First-principles data

We ran optB86b-vdW on Nb2Sn2S3Se5 (space group #156) and found that its theoretical energy band gap is 0.0 eV. We ran PBE on MgO (space group Fm-3m) (at 10 GPa) and found that its atomic volume is 9 Å³ per atom. In the lab, MgO (Fm-3m) at ambient pressure shows a volume of 9.35 Å³/atom (300 K, diffraction).